At the GGA-PBEsol level, intermetallic Ti6AgSn2 in P-62m, no. 189 shows a C33 of 135.5 GPa, a C44 of 72.26 GPa, a VRH Poisson's ratio of 0.335, a speed of sound (longitudinal, polycrystalline) of 5.316 km s⁻¹, a polycrystalline transverse sound velocity of 2.650 km s⁻¹ and a Debye temperature derived from elastic moduli of 338.3 K.
According to v2-sregTM, MoCu in P4/mmm (on the lattice of MoIr) has an electronic density of states near the Fermi level (within about 0.2 eV) of 0.877 states/eV per atom and a mean Fermi velocity ⟨v_F⟩ of 4.619 10⁵ m/s.
According to r²SCAN, Ag1 Ba1 Na1 S3 Sn1 Te1 in P1, no. 1 has an average volume per atom of 28.0 Å³/atom.
At the HSE level, cesium rubidium sodium arsenide (Cs2RbNa3As2) in R-3m, no. 166 shows a crystallographic density D_x of 2.928 g/cc, an average nearest-neighbor distance ⟨d_NN⟩ of 3.189 Å, a length of lattice vector a of 6.708 Å, a c-axis length of 24.89 Å, a mean separation ⟨d⟩ between cesium and its 13 closest neighbors of 4.108 Å and a mean separation ⟨d⟩ between rubidium and its 13 closest neighbors of 4.293 Å.
At the M05 level, Ba3 O5 Si1 in P-43m, no. 215 shows a calculated min. direct gap of 5.564 eV.
At the r2SCAN+D3(BJ) level, molybdenum vanadium sulfide (MoVS4) in P2/m, no. 10 (remark: without LO-TO splitting) shows a maximum zone-center phonon frequency (no LO-TO splitting) of 442 cm⁻¹.
At the r²SCAN level, Cd3Mg2SeTe4 in R3m (remark: without LO-TO splitting) shows a maximum zone-center phonon frequency (no LO-TO splitting) of 279 cm⁻¹.
According to PBEsol0, wurtzite CdTe in P63mc (+1.5% biaxial strain in the (11-20) plane) has a calculated band-gap energy of 1.73 eV. As measured, CdTe (P63mc) has a band gap of 1.47 eV (film, UV-Vis absorption).
According to GGA-PBEsol, gold gallium antimonide (Au5GaSb) in P4/mmm, no. 123 has an electronic density of states near the Fermi level (within about 0.2 eV) of 0.263 states/eV per atom.
According to PBEsol+DMFT, intermetallic CrCo2Zn in Fm-3m, no. 225 has a calculated band-gap energy of 0.00 eV.
According to WC, MgZnPb2As4 in I-4 has an average volume per atom of 27.6 Å³/atom.
At the MACE-MPA-0 (machine-learned potential) level, B1 Hf1 S1 Ti1 in P-3m1, no. 164 shows a C44 of 113.6 GPa, a VRH Poisson's ratio of 0.228, a speed of sound (longitudinal, polycrystalline) of 6.172 km s⁻¹, a polycrystalline transverse sound velocity of 3.663 km s⁻¹ and a Debye temperature derived from elastic moduli of 493.5 K.